Q: What does HSE12s give for NbTa5 (#65) (remark: without LO-TO splitting)?
A: The top optical phonon is 199 cm-1.

Task: estimate the PBEsol result for NiSiSr (#129).
Answer: energy of formation -0.54 eV/atom

Task: estimate the HSE06 result for AgIn2S2Sb (#119).
Answer: computed band gap 0.27 eV

Task: estimate the mBEEF result for NiRh4 (#71) (remark: doubtful: it includes the strain energy of another functional's geometry).
Answer: energy of formation 0.04 eV/atom

Q: What does AM05 give for MoS6Se2Sn3 (#12) (remark: doubtful: it includes the strain energy of another functional's geometry)?
A: The energy of formation is -0.33 eV/atom.

Q: What does PBEsol+DMFT give for Al6MoNb (#123)?
A: The largest lasting moment of a d shell in the paramagnet is 0.465 μB, the largest instantaneous moment of a d shell is 1.755 μB and the mass enhancement of the quasiparticles is 1.367.

Q: What does HISS give for Gd3OSc (#221) (remark: not the ground state)?
A: The density of states within about 0.2 eV of the Fermi level is 0.375 states/eV per atom, the spin polarisation near the Fermi level is 37.63 % and the largest spin moment on one atom is 7.262 μB.

Q: What does r2SCAN give for chalcopyrite CuAlSe2 (I-42d) (-2% biaxial strain in the (100) plane)?
A: The lowest optical phonon at the zone centre (negative if imaginary) is 60.73 cm⁻¹, the mean electronic relative permittivity is 6.952 and the long-wavelength refractive index (mean over directions) is 2.637.
As measured, unstrained CuAlSe2 (I-42d) has an electronic permittivity of 6.3 (298 K, from refractive index squared). As measured, unstrained CuAlSe2 (chalcopyrite, I-42d) has a refractive index of 2.6.

Q: What does LDA give for Sc2Co3PtAg2 (Fmmm) (remark: doubtful: it includes the strain energy of another functional's geometry)?
A: The energy of formation is -0.17 eV/atom.

Task: estimate the HSE03 result for Al2Fe3Sn (#123).
Answer: computed band gap 0.00 eV

Task: estimate the HSE06 result for Ir3MoRu3Ti (#99) (cell parameters taken from TiMoRu3Ni3).
Answer: computed band gap 0.00 eV

Task: estimate the PET-OMAD-S (machine-learned potential) result for AlAs4NSb4 (#82) (+0.5% axial strain in the [110] direction) (remark: doubtful: the cells may differ in a second way, such as a distortion that only some of them made, so their differences needn't come from the stated change; without LO-TO splitting).
Answer: top optical phonon 377 cm-1

Task: estimate the r2SCAN+D3(BJ) result for BrIPb (#166) (under biaxial strain of +2% in the (0001) plane).
Answer: energy relative to the unstrained cell 2.607 meV/atom and mean in-plane stress, positive in tension 0.523 GPa

Task: estimate the r2SCAN result for ordered Mg0.75Zn0.25O (#129) (under biaxial strain of -0.75% in the (001) plane).
Answer: lattice constant a 2.961 Å, lattice constant c 16.96 Å, density 4.518 g/cm³, mean distance to the nearest neighbour 2.094 Å, shortest distance from O to its first shell of neighbours 2.093 Å and longest distance from O to its first shell of neighbours 2.152 Å

Task: estimate the MACE-MPA-0 (machine-learned potential) result for lanthanum hafnate (#12).
Answer: elastic Debye temperature 260.5 K

Task: estimate the optB88-vdW result for AsGaInN (#31) (under biaxial strain of -2% in the (001) plane).
Answer: density of states within about 0.2 eV of the Fermi level 0.036 states/eV per atom, energy relative to the unstrained cell 5.846 meV/atom and mean in-plane stress, positive in tension -2.392 GPa

Task: estimate the evGW0@r2SCAN result for B2Ba2CdO6 (#12) (+1% axial strain in the [010] direction).
Answer: computed band gap 5.61 eV

Q: What does HSE06 give for RhAsSe (P213) (at 10 GPa)?
A: The computed band gap is 1.68 eV.

Task: estimate the r2SCAN result for wurtzite GaP (P63mc) (at 1 GPa).
Answer: volume 20.0 Å³/atom
Experimentally, GaP (F-43m) at ambient pressure has a volume of 20.24 Å³/atom (diffraction).

Task: estimate the r2SCAN result for Ga4BAs3Sb2 (R3m).
Answer: computed band gap 0.00 eV

Q: What does r2SCAN-L give for BaCuIr2 (#160)?
A: The volume is 23.0 Å³/atom.

Q: What does HSE06 give for fcc zinc?
A: The density of states within about 0.2 eV of the Fermi level is 0.287 states/eV per atom and the mean Fermi velocity is 15.50 10⁵ m/s.

Q: What does rVV10 give for Zr3PtSe8 (P-3m1)?
A: The lowest optical phonon at the zone centre (negative if imaginary) is 17.89 cm⁻¹.

Task: estimate the GAM result for strontium peroxide (#63).
Answer: static permittivity 7.2

Q: What does PBEsol give for ordered In0.2Ga0.8P (#119) (remark: without LO-TO splitting)?
A: The top optical phonon is 374 cm-1.

Task: estimate the HSE06 result for Ti2Pt3 (C2/m).
Answer: density of states within about 0.2 eV of the Fermi level 0.622 states/eV per atom

Task: estimate the PBEsol on HSE06 bands+SOC result for GaBNAs (P-6m2).
Answer: hole mobility at 300 K (in the basal plane) 1039 cm²/(V s), hole mobility at 300 K (along c) 97.88 cm²/(V s), hole mobility at 300 K (in the strained plane, on average) 1039 cm²/(V s) and hole mobility at 300 K (normal to the strained plane) 97.88 cm²/(V s)

Task: estimate the rMS-RPBEl result for Ir2RhCu (Pmm2).
Answer: computed band gap 0.00 eV

Task: estimate the MACE-MPA-0 (machine-learned potential) result for ordered Ge0.25Si0.75 (#122) (+1.5% axial strain in the [100] direction).
Answer: volume 21.2 Å³/atom

Task: estimate the HSE06 result for AsKNa2 (#225) (cell parameters taken from KNa2Sb).
Answer: computed smallest direct gap 0.594 eV

Q: What does PBEsol give for CaLaRu2Sn2 (#99) (under biaxial strain of +4.5% in the (001) plane)?
A: The volume is 25.3 Å³/atom.

Task: estimate the r2SCAN+SOC result for cubic perovskite BaFeO3 (pressure: 3 GPa).
Answer: density of states within about 0.2 eV of the Fermi level 0.145 states/eV per atom, largest spin moment on one atom 3.430 μB and largest orbital moment on one atom, in size 0.015 μB